DFT results

Task: estimate the SevenNet-l3i5 (machine-learned potential) result for CaBe2CS (space group P3m1) (+3.6% biaxial strain in the (0001) plane, other dimensions held) (remark: without LO-TO splitting).
Answer: top zone-centre optical mode 818 cm^-1

Task: estimate the PBE+D3(BJ) result for antimony tritelluride (space group R-3m) (at 2 GPa) (remark: without LO-TO splitting).
Answer: top zone-centre optical mode 172 cm^-1
In experiments on Sb2Te3 (rhombohedral, R-3m) at ambient pressure, the highest zone-centre phonon is 165 cm⁻¹ (Raman spectroscopy).

Task: estimate the revPBE result for SnSiSe4 (space group F-43m) (remark: without LO-TO splitting).
Answer: top zone-centre optical mode 333 cm^-1

Q: What does PET-OMAD-S (machine-learned potential) give for ordered Ge1.5Si1.5N4 (space group C2) (remark: without LO-TO splitting)?
A: The top zone-centre optical mode is 906 cm^-1.

Task: estimate the MACE-MPA-0 (machine-learned potential) result for Bi2ScAlO6 (space group P4/mmm) (remark: without LO-TO splitting).
Answer: top zone-centre optical mode 731 cm^-1

Task: estimate the rev-vdW-DF2 result for 4H-PbI2 (space group P63mc) (remark: without LO-TO splitting).
Answer: top zone-centre optical mode 123 cm^-1
In the lab, PbI2 (P-3m1) shows a highest zone-centre phonon of 93.97 cm⁻¹ (film, Raman spectroscopy).

Q: What does PBE+D3(BJ) give for Hf2CS2 (space group I4/mmm) (remark: without LO-TO splitting)?
A: The top zone-centre optical mode is 587 cm^-1.

Q: What does DFT-PBE give for hexagonal molybdenum monophosphide (-3% biaxial strain in the (10-10) plane, other dimensions held) (remark: without LO-TO splitting)?
A: The top zone-centre optical mode is 441 cm^-1.
In experiments on unstrained MoP (P-6m2), the highest zone-centre phonon is 409 cm⁻¹ (single crystal, Raman at room temperature).

Q: What does SevenNet-l3i5 (machine-learned potential) give for AuHgGe8 (space group C222) (remark: without LO-TO splitting)?
A: The top zone-centre optical mode is 181 cm^-1.

Q: What does PET-OMAD-S (machine-learned potential) give for ordered Sn1.5Ge1.5N4 (space group Pm) (remark: without LO-TO splitting)?
A: The top zone-centre optical mode is 851 cm^-1.

Q: What does Stillinger-Weber (force field) give for Hg2Zn4Se3Te3 (space group P3m1) (remark: without LO-TO splitting)?
A: The top zone-centre optical mode is 313 cm^-1.

Q: What does MACE-MPA-0+D3(BJ) (machine-learned potential) give for beta-cristobalite SiO2 (space group I-42d) (remark: without LO-TO splitting)?
A: The top zone-centre optical mode is 1072 cm^-1.
When SiO2 (rutile (stishovite), P42/mnm) is measured, the highest zone-centre phonon is 967 cm⁻¹ (Raman scattering).

Task: estimate the GFN1-xTB (tight binding) result for SnSi3Ge4 (space group P-43m) (-1% biaxial strain in the (001) plane) (remark: without LO-TO splitting).
Answer: top zone-centre optical mode 342 cm^-1

Q: What does MACE-MPA-0 (machine-learned potential) give for CuAu-ordered GaSb0.5As0.5 (space group P-4m2) (remark: without LO-TO splitting)?
A: The top zone-centre optical mode is 226 cm^-1.

Task: estimate the PET-OMAD-S (machine-learned potential) result for ordered Cd0.5Hg0.5S0.5Se0.5 (space group R3m) (+1.6% uniaxial strain along [0001]) (remark: without LO-TO splitting).
Answer: top zone-centre optical mode 251 cm^-1

Task: estimate the DFT-PBE result for vacancy-ordered double perovskite rubidium hexachlorotellurate(IV) (-3.6% biaxial strain in the (001) plane) (remark: without LO-TO splitting).
Answer: top zone-centre optical mode 281 cm^-1
Measurements on unstrained Rb2TeCl6 (Fm-3m) find a highest zone-centre phonon of 300 cm⁻¹ (powder, Raman).